Calculated properties

[LDA] GaNaO2 (space group R-3m): volume = 10 Å3/atom; vs expt.: GaNaO2 (Pna21): volume = 13.12 Å³/atom (diffraction)